Simulation summary

- molybdite (MoO$_3$), +2% uniaxial strain along [100]: rev-vdW-DF2 longest Mo bond length in the first coordination shell 1.945 Å, strain averaged over the two transverse directions -0.169 %
- TmYAg2 in Fm-3m: PW91 magnetic moment 0.3 μB/atom
- Ti$_4$WC$_5$ in R$\bar{3}$m: DFT (PBE) enthalpy of formation -0.7 eV per atom
- Ge$_3$N$_4$ in I$\bar{4}$3d, +2.4% uniaxial strain along [110]: MACE-MPA-0 (machine-learned potential) cell volume per atom 12 Å^3/atom
- PbGe in F$\bar{4}$3m: RPBE cell volume per atom 36 Å^3/atom
- CaPbZr2O6 in Pmm2: DFT (PBEsol) cell volume per atom 14 Å^3/atom
- Hg$_2$SeTe in P4/mmm: AM05 electronic DOS in a window of about ±0.2 eV centered on the Fermi energy 0.536 states/eV per atom, mean magnitude of the group velocity on the Fermi surface 7.135 10⁵ m/s
- MnCrTe$_2$ in P$\bar{3}$m1: DFT (PBE) enthalpy of formation -0.1 eV per atom
- WP in P63mc: DFT (PBE) (remark: doubtful: it includes the strain energy of another functional's geometry) enthalpy of formation 0.1 eV per atom
- In$_2$CuAg in Pmmm: optB86b-vdW electronic DOS in a window of about ±0.2 eV centered on the Fermi energy 0.304 states/eV per atom, mean magnitude of the group velocity on the Fermi surface 10.51 10⁵ m/s
- Pb$_2$SeTe in R$\bar{3}$m: RPBE cell volume per atom 34 Å^3/atom
- W2SSe3 in P-3m1, P-3m1 order with 20% unlike pairs: PBE+D3(BJ) energy per atom referenced to the P3m1 atomic arrangement 1.049 meV/atom
- MoZrO$_5$ in I4mm, at 8 GPa: SevenNet-l3i5 (machine-learned potential) cell volume per atom 19 Å^3/atom
- Zn$_2$SSe in P$\bar{4}$m2, +1.5% biaxial strain in the (110) plane: GW (G0W0 from PBE) computed E$_g$^dir 2.157 eV
- Ni$_3$Fe$_4$ in Immm, -1.2% biaxial strain in the (001) plane: DFT (PBEsol) magnetic moment 1.7 μB/atom
- Sn2GeSi in P3m1, at 1.5 GPa: GFN1-xTB (tight binding) cell volume per atom 27 Å^3/atom
- CoNi3Si8 in Cmmm: DFT (PBE) cell volume per atom 13 Å^3/atom
- NiCoO$_2$ in R$\bar{3}$m, -3.6% biaxial strain in the (0001) plane, other dimensions held: DFT (PBEsol) magnetic moment 0.2 μB/atom
- NiCo$_3$RuSi$_{10}$ in Imm2: DFT (PBEsol) enthalpy of formation -0.5 eV per atom
- TiCoO$_2$Br$_2$, atomically thin sheet: HSE06 hybrid DFT magnetic moment 0.5 μB/atom
- fluorite-type MgF2 in Fm-3m: SevenNet-0 (machine-learned potential) elastic stiffness constant C$_{11}$ 229.8 GPa, elastic stiffness constant C$_{12}$ 33.93 GPa, elastic stiffness constant C$_{44}$ -3.68 GPa
- In$_4$B$_4$As$_3$Bi$_5$ in Pmm2: PBE+D3 enthalpy of formation 0.5 eV per atom
- wurtzite ZnO in P63mc, +1.6% uniaxial strain along [1-100]: r2SCAN+D3(BJ)-ATM (remark: without LO-TO splitting) highest optical phonon frequency at Γ 546 cm⁻¹ [expt.: ZnO (P63mc): highest zone-centre phonon = 552 cm⁻¹ (the silent B1 mode, at 10 K, by inelastic neutron scattering, on a single crystal)]
- ReMo$_2$TiS$_8$ in P3m1, +3% biaxial strain in the (0001) plane: DFT-LDA magnetic moment 0.0 μB/atom